We ran r2SCAN meta-GGA on TaV2C (C2221) and found that its volume is 12.8 Å³/atom. We ran r2SCAN meta-GGA on Mn₆CoRu (Cmmm) and found that its volume is 13.5 Å³/atom. We ran r2SCAN meta-GGA on AgGaTe₂ (I4̄2d) and found that its volume is 30.7 Å³/atom. In experiments on AgGaTe2 (I-42d), the volume is 29.51 Å³/atom (diffraction). When Ni₂N (P4/mmm) is calculated with r2SCAN meta-GGA, the volume is 9.3 Å³/atom.